Computed values

Within HSE06@PBE, Mg3Zn5S4Se4 in Pm (+0.75% uniaxial strain along [010]) is found to have a calculated smallest direct gap of 2.949 eV.
Within HSE06@PBE, wurtzite MgO in P63mc (+1.5% shear strain between [11-20] and [1-100]) is found to have a calculated smallest direct gap of 5.069 eV. Measurements on unstrained MgO (rock salt, Fm-3m) find a band gap of 7.7 eV.
Ti2SiGeO8 in Imm2, No. 44 was studied in mBJ, where its calculated smallest direct gap equals 2.909 eV.
Within GW (G0W0@PBE), HgMg2SeTe2 in P3m1, No. 156 (biaxially strained by +2.4% in the (0001) plane) is found to have a calculated smallest direct gap of 0.823 eV.
Within HSE, CsCu2Cl3 in Cmcm, No. 63 is found to have a calculated smallest direct gap of 3.787 eV. Measurements on CsCu2Cl3 (Cmcm) find an optical gap of 4.33 eV (film, 90 K, optical absorption).
LaYAl2O6 in Imm2, No. 44 (+5.4% shear deformation between [001] and [100]) was studied in HSE06@PBE, where its calculated smallest direct gap equals 6.136 eV.
Within GGA-PBE, ordered In0.25Ga0.75P in P3m1, No. 156 is found to have a calculated smallest direct gap of 0.804 eV.
An ultrathin sheet of Hf3S4Se2 (uniaxially strained in-plane by +0.5%, normal to a shortest lattice vector) was studied in GGA-PBE, where its calculated smallest direct gap equals 1.093 eV.